Computed values

Cs2Te2Br (space group I4/mmm) by GGA-PBEsol => formation enthalpy -1.1 eV atom⁻¹
Rb$_{2}$Ge$_{2}$O$_{5}$ (space group R32, no. 155) by r²SCAN => formation enthalpy -1.9 eV atom⁻¹
ReNaSiO$_{6}$ (space group I$\bar{4}$, no. 82) by r²SCAN => formation enthalpy -2.1 eV atom⁻¹
Bi$_{4}$Po$_{3}$ (space group R$\bar{3}$m, no. 166) by optB86b-vdW => formation enthalpy -0.1 eV atom⁻¹
TlTa2Se4 (space group P-3m1) by r²SCAN => formation enthalpy -0.8 eV atom⁻¹
Ag2AlIO6 (space group R3) by r²SCAN => formation enthalpy -1.0 eV atom⁻¹
NiLiRbF$_{6}$ (space group F$\bar{4}$3m, no. 216) by r²SCAN+U => formation enthalpy -2.3 eV atom⁻¹
Cd(OH)2 (space group Cm) by r²SCAN+rVV10 => formation enthalpy -1.2 eV atom⁻¹ [measured: Cd(OH)2 (hexagonal, P-3m1): formation enthalpy = -560.7 kJ/mol (298 K)]
AgGaTeSe (space group I212121) by r²SCAN+rVV10 => formation enthalpy -0.4 eV atom⁻¹
Li2MoF5 (space group C2/m) by r²SCAN+U => formation enthalpy -2.9 eV atom⁻¹
Ir$_{2}$LaGe$_{7}$ (space group Cmmm, no. 65) by r²SCAN => formation enthalpy -0.4 eV atom⁻¹
LuAgSe$_{2}$ (space group P3m1, no. 156) by r²SCAN+rVV10 => formation enthalpy -1.3 eV atom⁻¹
cubic potassium hexafluorosilicate (space group Fm$\bar{3}$m, no. 225) by r²SCAN+rVV10 => formation enthalpy -3.5 eV atom⁻¹ [measured: formation enthalpy = -2956 kJ/mol, or -3.404 eV/atom (298.15 K, National Bureau of Standards evaluated thermochemical data)]
BaCeB$_{2}$O$_{6}$ (space group R$\bar{3}$, no. 148) by r²SCAN => formation enthalpy -3.1 eV atom⁻¹
U$_{3}$ThB$_{8}$ (space group P6/mmm, no. 191) by GGA-PBEsol => formation enthalpy -0.5 eV atom⁻¹
PdLi$_{3}$H$_{3}$ (space group P4/mmm, no. 123) by r²SCAN => formation enthalpy -0.4 eV atom⁻¹
α-B2O3 (space group P3121) by r²SCAN+rVV10 => formation enthalpy -2.6 eV atom⁻¹ [measured: formation enthalpy = -1272 kJ/mol, or -2.637 eV/atom (hexagonal)]
PdMgLi (space group P4/nmm, no. 129) by r²SCAN => formation enthalpy -0.4 eV atom⁻¹
Ca$_{4}$AsCl$_{5}$ (space group R$\bar{3}$m, no. 166) by r²SCAN => formation enthalpy -2.4 eV atom⁻¹
Zr$_{2}$SmF$_{11}$ (space group Ibam, no. 72) by r²SCAN => formation enthalpy -4.2 eV atom⁻¹
Li$_{2}$WO$_{4}$ (lithium tungstate) (space group P$\bar{1}$, no. 2) by GGA-PBEsol => formation enthalpy -2.2 eV atom⁻¹ [measured: Li2WO4 (hexagonal, R-3): formation enthalpy = -1603.7 kJ/mol, or -2.3745 eV/atom (298 K)]
Cu3Au-type Ir$_{3}$Ti by r²SCAN => formation enthalpy -0.8 eV atom⁻¹
Na3TeF (space group P63/mmc) by r²SCAN => formation enthalpy -1.8 eV atom⁻¹
RhScP (space group P$\bar{6}$2m, no. 189) by r²SCAN => formation enthalpy -1.4 eV atom⁻¹
PdZr$_{6}$Sb$_{2}$ (space group P$\bar{6}$2m, no. 189) by r²SCAN => formation enthalpy -0.7 eV atom⁻¹
NbHSeS (space group P6$_{3}$mc, no. 186) by optB86b-vdW => formation enthalpy -0.9 eV atom⁻¹
PtGaAl (space group P4/nmm) by r²SCAN => formation enthalpy -0.8 eV atom⁻¹
ZnNa$_{2}$GeSe$_{4}$ (space group Pc, no. 7) by r²SCAN+rVV10 => formation enthalpy -0.8 eV atom⁻¹
BiCaNaSeS$_{2}$ (space group Imm2, no. 44) by r²SCAN+rVV10 => formation enthalpy -1.4 eV atom⁻¹
NbP (niobium phosphide) (space group P$\bar{6}$m2, no. 187) by r²SCAN => formation enthalpy -1.1 eV atom⁻¹
tetragonal zinc fluoride, without spin polarization by r²SCAN => formation enthalpy -2.6 eV atom⁻¹ [measured: ZnF2 (P42/mnm): formation enthalpy = -764.9 kJ/mol (298 K)]
SrPdGa (space group Pnma) by r²SCAN => formation enthalpy -0.7 eV atom⁻¹